{"formula": "Si₅GeSn₄", "sg": "Imm2, No. 44", "case": "neutral Sn-on-Si antisite (site 5 of 5), cell size N_atoms = 30", "xc": "GW (G0W0@r2SCAN)", "computed largest spacing between adjacent energy levels near the Fermi level [eV]": 0.597, "computed gap between the highest occupied and lowest unoccupied levels [eV]": 0.597}
{"formula": "inverse spinel magnesium indium oxide", "sg": "Imma, No. 74", "case": "Cd-on-In substitution (6-fold site), substituted fraction x = 1/8", "xc": "HSE06 hybrid DFT", "computed largest spacing between adjacent energy levels near the Fermi level [eV]": 1.687, "computed gap between the highest occupied and lowest unoccupied levels [eV]": 0.227, "total spin moment per cell [μ_B]": 1, "maximum spin magnetic moment on a single atom [μ_B]": 0.269}
{"formula": "lutetium pyrosilicate", "sg": "P2₁/c, No. 14", "xc": "DD-r2SCANH", "computed largest spacing between adjacent energy levels near the Fermi level [eV]": 8.387, "computed gap between the highest occupied and lowest unoccupied levels [eV]": 8.387, "expt.": "Lu2Si2O7 (C2/m): optical gap 7.15 eV (10 K, exciton peak in synchrotron VUV luminescence excitation)"}
{"formula": "GaAl₅N₅P", "sg": "R3, No. 146", "case": "C-on-N substitution (site 2 of 3), substituted fraction x = 1/10", "xc": "r2SCAN0", "computed largest spacing between adjacent energy levels near the Fermi level [eV]": 2.757, "computed gap between the highest occupied and lowest unoccupied levels [eV]": 0.000, "total spin moment per cell [μ_B]": 1, "maximum spin magnetic moment on a single atom [μ_B]": 0.249}
{"formula": "CaMnCl₆", "case": "neutral vacant Cl site in a sheet, cell size N_atoms = 32", "xc": "HSE06 hybrid DFT", "computed largest spacing between adjacent energy levels near the Fermi level [eV]": 2.046, "computed gap between the highest occupied and lowest unoccupied levels [eV]": 2.046, "total spin moment per cell [μ_B]": 13, "maximum spin magnetic moment on a single atom [μ_B]": 3.626}
{"formula": "La₂BiFeO₆", "sg": "R3, No. 146", "xc": "DD-RSH-CAM", "computed largest spacing between adjacent energy levels near the Fermi level [eV]": 4.507, "computed gap between the highest occupied and lowest unoccupied levels [eV]": 4.507, "maximum spin magnetic moment on a single atom [μ_B]": 4.401}
{"formula": "BaMg2Sb2", "sg": "I4/mmm", "xc": "optB86b-vdW", "computed largest spacing between adjacent energy levels near the Fermi level [eV]": 0.450, "computed gap between the highest occupied and lowest unoccupied levels [eV]": 0.450}
{"formula": "Sr8AuP5", "sg": "I-4", "case": "O substituting for P (site 2 of 2), 1 in 10", "xc": "B1WC", "computed largest spacing between adjacent energy levels near the Fermi level [eV]": 0.868, "total spin moment per cell [μ_B]": 1, "maximum spin magnetic moment on a single atom [μ_B]": 0.046}
{"formula": "AgZn2GaSe4", "sg": "Pm", "case": "Sn substituting for Ga, 1 in 4", "xc": "HSE06 hybrid DFT", "remark": "doubtful: the moment doesn't fit the electron count, so bands are partly filled on this k-mesh", "computed largest spacing between adjacent energy levels near the Fermi level [eV]": 0.686, "computed gap between the highest occupied and lowest unoccupied levels [eV]": 0.000, "total spin moment per cell [μ_B]": 0.750, "maximum spin magnetic moment on a single atom [μ_B]": 0.155}
{"formula": "Al₈N₇P", "sg": "Cm, No. 8", "case": "As-on-N substitution (site 1 of 7), substituted fraction x = 1/14", "xc": "HSEsol", "computed largest spacing between adjacent energy levels near the Fermi level [eV]": 1.212, "computed gap between the highest occupied and lowest unoccupied levels [eV]": 1.212}
{"formula": "calcium pyroniobate", "sg": "Fd3̄m, No. 227", "case": "Mo-on-Nb substitution, substituted fraction x = 1/8", "xc": "B3LYP", "remark": "doubtful", "computed largest spacing between adjacent energy levels near the Fermi level [eV]": 1.924, "expt.": "undoped Ca2Nb2O7 (phase not stated): band gap 4.3 eV (powder)"}
{"formula": "Ca₃Al₃Si₂TaO₁₄", "sg": "P321, No. 150", "case": "Cd-on-Al substitution, substituted fraction x = 1/9", "xc": "HSE06 hybrid DFT", "computed largest spacing between adjacent energy levels near the Fermi level [eV]": 4.951, "computed gap between the highest occupied and lowest unoccupied levels [eV]": 1.143, "total spin moment per cell [μ_B]": 1, "maximum spin magnetic moment on a single atom [μ_B]": 0.342}
{"formula": "Ba₂ThAg₂Se₅", "sg": "C2/m, No. 12", "xc": "HSE06 hybrid DFT", "computed largest spacing between adjacent energy levels near the Fermi level [eV]": 1.794, "computed gap between the highest occupied and lowest unoccupied levels [eV]": 1.794}
{"formula": "Sr₃Fe₃Si₂NbO₁₄", "sg": "P321, No. 150", "case": "Ge-on-Si substitution, substituted fraction x = 1/6", "xc": "r2SCAN+rVV10", "remark": "not the ground state", "computed largest spacing between adjacent energy levels near the Fermi level [eV]": 1.784, "computed gap between the highest occupied and lowest unoccupied levels [eV]": 1.784}
{"formula": "Cd8Se3Te5", "sg": "Cm", "case": "As substituting for Te (site 2 of 3), 1 in 10", "xc": "r2SCAN+D3(BJ)", "computed largest spacing between adjacent energy levels near the Fermi level [eV]": 0.940, "computed gap between the highest occupied and lowest unoccupied levels [eV]": 0.000}
{"formula": "Y₂C₃N₆", "sg": "C2/m, No. 12", "case": "Be-on-C substitution (site 2 of 2), substituted fraction x = 1/9", "xc": "HSE06 hybrid DFT", "remark": "doubtful: the run may have ended in a false, metastable or unconverged electronic or spin state", "computed largest spacing between adjacent energy levels near the Fermi level [eV]": 1.705, "computed gap between the highest occupied and lowest unoccupied levels [eV]": 1.705, "total spin moment per cell [μ_B]": 2, "maximum spin magnetic moment on a single atom [μ_B]": 0.659}
{"formula": "rutile TiO2", "sg": "P42/mnm", "xc": "HISS", "computed largest spacing between adjacent energy levels near the Fermi level [eV]": 4.099, "computed gap between the highest occupied and lowest unoccupied levels [eV]": 4.099, "expt.": "band gap 3.0 eV (rutile, bulk)"}
{"formula": "potassium hexachloromanganate(II)", "sg": "Im3̄m, No. 229", "case": "neutral vacant Cl site, cell size N_atoms = 44", "xc": "HISS", "computed largest spacing between adjacent energy levels near the Fermi level [eV]": 3.752, "computed gap between the highest occupied and lowest unoccupied levels [eV]": 1.058, "total spin moment per cell [μ_B]": 19, "maximum spin magnetic moment on a single atom [μ_B]": 4.652}
{"formula": "SbSe₂", "case": "free-standing 2D crystal", "xc": "DFT-LDA", "computed largest spacing between adjacent energy levels near the Fermi level [eV]": 0.944, "computed gap between the highest occupied and lowest unoccupied levels [eV]": 0.944}
{"formula": "MgCd2Te3", "sg": "P3m1", "case": "Bi substituting for Te (site 3 of 6), 1 in 18", "xc": "HSEsol", "computed largest spacing between adjacent energy levels near the Fermi level [eV]": 1.144, "computed gap between the highest occupied and lowest unoccupied levels [eV]": 0.000}
{"formula": "Ga₂S₂Te", "sg": "I4₁md, No. 109", "case": "Ir-on-Ga substitution, substituted fraction x = 1/12", "xc": "HSE06 hybrid DFT", "remark": "doubtful: the cell isn't fully relaxed", "computed largest spacing between adjacent energy levels near the Fermi level [eV]": 1.002, "computed gap between the highest occupied and lowest unoccupied levels [eV]": 1.002}
{"formula": "hafnium germanate", "sg": "I4₁/amd, No. 141", "case": "Ga-on-Ge substitution, substituted fraction x = 1/8", "xc": "r2SCAN+D3(BJ)-ATM", "computed largest spacing between adjacent energy levels near the Fermi level [eV]": 4.979, "computed gap between the highest occupied and lowest unoccupied levels [eV]": 0.000}
{"formula": "InGa2Al4N7", "sg": "R3m", "xc": "HSE06 hybrid DFT", "computed largest spacing between adjacent energy levels near the Fermi level [eV]": 2.506, "computed gap between the highest occupied and lowest unoccupied levels [eV]": 2.506}
{"formula": "BaMnS₂O₈", "sg": "R3̄, No. 148", "case": "H-on-O substitution (3-fold site), substituted fraction x = 1/32", "xc": "DFT (PBEsol)", "computed largest spacing between adjacent energy levels near the Fermi level [eV]": 1.776, "computed gap between the highest occupied and lowest unoccupied levels [eV]": 1.776}
{"formula": "AlN", "sg": "Fm-3m", "case": "Au substituting for Al, 1 in 16", "xc": "HSE06 hybrid DFT", "computed largest spacing between adjacent energy levels near the Fermi level [eV]": 2.478, "computed gap between the highest occupied and lowest unoccupied levels [eV]": 1.597, "total spin moment per cell [μ_B]": 2, "maximum spin magnetic moment on a single atom [μ_B]": 0.824, "expt.": "AlN (phase not stated): band gap 6.09 eV (10 K, strain-free)"}
{"formula": "Ba₂ScTaO₆", "sg": "P4/mmm, No. 123", "case": "neutral native O interstitial, cell size N_atoms = 40", "xc": "HISS", "computed largest spacing between adjacent energy levels near the Fermi level [eV]": 5.128, "computed gap between the highest occupied and lowest unoccupied levels [eV]": 5.128, "expt.": "undoped Ba2ScTaO6 (Fm-3m): band gap 4.66 eV (powder, diffuse reflectance)"}
{"formula": "MgP2", "sg": "P43212", "case": "Sb substituting for P (site 1 of 2), 1 in 32", "xc": "HSE06 hybrid DFT", "computed largest spacing between adjacent energy levels near the Fermi level [eV]": 1.922, "computed gap between the highest occupied and lowest unoccupied levels [eV]": 1.922}
{"formula": "HgZn₂S₃", "sg": "P2₁, No. 4", "case": "Ag-on-Hg substitution, substituted fraction x = 1/4", "xc": "HSE06 hybrid DFT", "computed largest spacing between adjacent energy levels near the Fermi level [eV]": 1.724, "computed gap between the highest occupied and lowest unoccupied levels [eV]": 0.000}
{"formula": "ZrMoO₄", "sg": "I4₁/amd, No. 141", "xc": "HISS", "computed largest spacing between adjacent energy levels near the Fermi level [eV]": 4.074, "computed gap between the highest occupied and lowest unoccupied levels [eV]": 4.074, "maximum spin magnetic moment on a single atom [μ_B]": 1.471}
{"formula": "Mg₂SeTe", "sg": "Cm, No. 8", "xc": "DD-r2SCANH", "computed largest spacing between adjacent energy levels near the Fermi level [eV]": 3.834, "computed gap between the highest occupied and lowest unoccupied levels [eV]": 3.834}
{"formula": "β′-molybdenum(VI) oxide", "case": "Zr-on-Mo substitution (site 2 of 2), substituted fraction x = 1/8", "xc": "HSE06 hybrid DFT", "remark": "doubtful: the cell isn't fully relaxed", "computed largest spacing between adjacent energy levels near the Fermi level [eV]": 2.093, "computed gap between the highest occupied and lowest unoccupied levels [eV]": 2.093, "total spin moment per cell [μ_B]": 2, "maximum spin magnetic moment on a single atom [μ_B]": 0.829, "expt.": "undoped MoO3 (orthorhombic, Pnma): band gap 3.03 eV (powder, UV-vis diffuse reflectance)"}
{"formula": "Na2CdSiSe4", "sg": "I-4", "case": "Bi substituting for Si, 1 in 4", "xc": "HSE06 hybrid DFT", "computed largest spacing between adjacent energy levels near the Fermi level [eV]": 1.296, "computed gap between the highest occupied and lowest unoccupied levels [eV]": 0.622, "total spin moment per cell [μ_B]": 1, "maximum spin magnetic moment on a single atom [μ_B]": 0.145}